DFT results

compound  space group  system  method  remark  result  measured
wurtzite HgSe  -  -  DFT (r2SCAN)  -  mean atomic volume 29.6 Å³ per atom  HgSe (F-43m): volume 28.15 Å³/atom (diffraction)
NbGaN₂  #156  -  DFT (PBEsol)  without LO-TO splitting  top zone-centre optical mode 599 1/cm  -
ordered Na₀.₅Li₀.₅CaSb₀.₅P₀.₅  #6  -  PET-MAD-S 1.6 (machine-learned potential)  -  ΘD (elastic) 283.5 K  -
SrMgSF₂  #99  -  PET-MAD-S 1.6 (machine-learned potential)  -  mean atomic volume 17.3 Å³ per atom  -
PtIrNi₂Si₂  #156  -  N12  doubtful: it relaxed to a cell whose proportions differ from the given one's by over 8%  electronic DOS in a window of about ±0.2 eV centered on the Fermi energy 0.465 states/eV per atom  -
LiAsN2  I-42d  -  DFT (PBEsol)  -  me* 0.41 m0  -
Sr2RuRhGe2  P-4m2  -  r2SCAN-L  doubtful: it includes the strain energy of another functional's geometry  formation energy per atom -0.59 eV/atom  -
ordered WS₁.₅Se₀.₅  #44  -  DFT (r2SCAN)  -  D_calc 7.883 g/cc; average nearest-neighbor distance 2.430 angstrom; a 6.826 angstrom; lattice parameter b 6.868 angstrom; cell length c 9.756 angstrom; W-site bond length averaged over the 6 nearest neighbours 2.475 angstrom  -
BaAg2SiTeS2Se  Cm  -  SevenNet-0 (machine-learned potential)  -  maximum zone-centre vibrational frequency of the computational cell 495.2 1/cm  -
ordered Ta₀.₂₅Nb₀.₇₅VAl  #25  under biaxial strain of -0.5% in the (001) plane  PET-MAD-S 1.6 (machine-learned potential)  -  ΔE vs. the undeformed cell 0.613 meV per atom; mean biaxial stress (tension positive) -1.271 GPa  -
ScIrCoGa  #216  -  MACE-MPA-0 (machine-learned potential)  -  incompressibility 174 GPa  -
PtAs₂O₂  #166  under 3 GPa pressure  r2SCAN+rVV10  -  lowest optical-branch frequency at the BZ center (negative for an imaginary mode) 23.75 1/cm  -
TiIr₇  #225  -  OFR2  -  electronic DOS in a window of about ±0.2 eV centered on the Fermi energy 0.613 states/eV per atom  -
AgAlS₂  #33  under 6 GPa pressure  DFT (r2SCAN)  doubtful: two programs disagree under PBEsol  longest S–neighbour distance in the first coordination sphere 2.532 angstrom  -
VCrIr₃Fe₃  #187  -  LAK  doubtful: the cells may be in different spin or electronic states, so their differences needn't come from the stated change  net magnetization 1.05 μB/atom  -
ordered In₀.₂₅Ga₀.₇₅P  #6  under 6 GPa pressure  DFT (r2SCAN)  without LO-TO splitting  top zone-centre optical mode 418 1/cm  -
L12 PtNi₃  #221  under biaxial strain of +2% in the (110) plane  WC  -  net magnetization 0.59 μB/atom  unstrained PtNi3 (Cu3Au type, Pm-3m): saturation moment per atom 0.415 μB (0 K, ordered state)
PtS2  P63mc  +1.6% biaxial strain in the (0001) plane  rev-vdW-DF2  -  calculated band gap 0.54 eV  unstrained PtS2 (P-3m1): band gap 0.95 eV
Cs2CuAuO4  Amm2  -  MACE-MPA-0+D3(BJ) (machine-learned potential)  doubtful: it relaxed to a cell whose proportions differ from the given one's by over 8%  incompressibility 34 GPa  -
Ba₄Hg₂BiAsSb₂  #6  -  vdW-DF3-opt2  -  calculated band gap 0.00 eV  -
Li₂PtSb  #216  -  rev-vdW-DF2  -  mean atomic volume 16.3 Å³ per atom  -
ordered TlI₀.₅Cl₀.₅  #38  +1% biaxial (001) strain at constant perpendicular cell length  hybrid DFT (HSE06)  -  calculated band gap 2.32 eV  -
TiNiGe  #189  -  DFT (PBEsol)  -  formation energy per atom -0.72 eV/atom  -
LiAgTe  #216  -  DFT (r2SCAN)  -  formation energy per atom -0.61 eV/atom  -